crystal & symmetry & case & method & lowest direct r2SCAN+G0W0 bandgap [eV] & difference between the direct and fundamental band gaps (G0W0 from r2SCAN) [eV] & lab value \\
\hline
hexagonal Sc₂O₂S & P6₃/mmc & - & G0W0@r²SCAN & 4.32 & 0.46 & - \\
MgSb2O6 & P42/mnm & start: r²SCAN & G0W0@r²SCAN & 3.95 & 0.00 & optical gap 4.3 eV (powder, optical) \\
Ca3CdS4 & C2/m & - & G0W0@r²SCAN & 4.32 & 0.02 & - \\
triclinic Sr₂Ca₉O₁₁ & P-1 & - & G0W0@r²SCAN & 6.56 & 0.27 & - \\
triclinic RuSi₄P₄ & P1 & start: r²SCAN & G0W0@r²SCAN & 2.40 & 0.43 & - \\
YAl(BO3)2 & R-3 & - & G0W0@r²SCAN & 8.93 & 0.12 & - \\
NaHSeO4 & P21/c & - & G0W0@r²SCAN & 7.74 & 0.02 & - \\
orthorhombic K₂AsF₅ & Cmcm & - & G0W0@r²SCAN & 9.11 & 0.15 & - \\
monoclinic Na₄BaO₃ & C2/m & start: r²SCAN & G0W0@r²SCAN & 4.44 & 0.05 & - \\
CaInAlTe4 & P4/nbm & start: r²SCAN & G0W0@r²SCAN & 1.90 & 0.32 & - \\
rhombohedral CaHgO₂ & R-3m & start: r²SCAN & G0W0@r²SCAN & 4.80 & 0.43 & - \\